DFT results

When cubic K4SeS4 [P-43m] is calculated with DFT (PBEsol) (remark: doubtful: it includes the strain energy of another functional's geometry), the E_form is -0.70 eV/atom.
When the (010) surface of monoclinic NiAgCu4 [Cm] (5.5 Å thin film) is calculated with DFT (PBE), the calculated energy gap is 0.00 eV.
When trigonal In9Al2GaTe3Se9 [P31m] is calculated with PBE+D3(BJ) (remark: doubtful: the gap is so narrow that the bands may be inverted), the conduction-band effective mass is 0.06 m0.
Experiment gives bulk PtGe (Pnma) a band gap of 0 eV (a metal, no gap). When the (010) surface of MnP-type PtGe [Pnma] (5.5 Å thin film) is calculated with revPBE, the calculated energy gap is 0.00 eV.
When the (110) surface of orthorhombic Ti3MoCo2 [Fmm2] (8.6 Å thin film) is calculated with PET-OMat-S (machine-learned potential), the surface energy σ is 2.23 J m⁻².
We ran DFT (PBEsol) on orthorhombic ZrTi3N4 [Cmmm] (remark: doubtful: it includes the strain energy of another functional's geometry) and found that its E_form is -1.90 eV/atom.
When a sheet of In2TeS is calculated with HSE06@PBE, the calculated energy gap is 2.04 eV.
We ran DFT (PBE) on the (11-20) surface of Cd5S4Se [R3m] (6.3 Å film) and found that its electron affinity (EA) is 4.17 eV.
We ran PBE+D3(BJ) on rhombohedral BiSbSe3 [R3m] and found that its E_form is -0.33 eV/atom.
When In at the W position in trigonal MoWS4 [P-3m1] (1 out of 8) is calculated with PBE+D3(BJ) (remark: doubtful), the M_tot per cell is 0.146 μB and the highest spin magnetic moment among all atomic sites is 0.024 μB.
We ran SevenNet-l3i5+D3(BJ) (machine-learned potential) on rhombohedral Zr2N2ClBr [R3m] and found that its V/N is 18.0 Å3/atom.
We ran HSE06@PBE on a sheet of PbSn2O3 [Pmmn] (2 layers) and found that its electron affinity (EA) is 2.87 eV.
When the (110) surface of tetragonal WGeSi [I4mm] (11.5 Å thin film) is calculated with SCAN, the work function Φ is 4.38 eV.
In experiments on CdTe (F-43m), the electron affinity is 4.28 eV (p-type). We ran HSE06@PBE on the (10-10) surface of wurtzite CdTe [P6_3mc] (3.9 Å thin film) and found that its electron affinity (EA) is 3.13 eV.
When Ga2SeS [P3m1] is calculated with PBE+D3(BJ), the lattice parameter a is 3.698 Å and the unit-cell parameter c is 15.63 Å.
When tetragonal Cu2ICl [P-4m2] is calculated with DFT (PBEsol), the mass per unit volume is 5.392 g/cc, the mean nearest-neighbour distance is 2.390 Å, the mean separation ⟨d⟩ between iodine and its 4 closest neighbors is 2.547 Å and the mean separation ⟨d⟩ between chlorine and its 4 closest neighbors is 2.338 Å.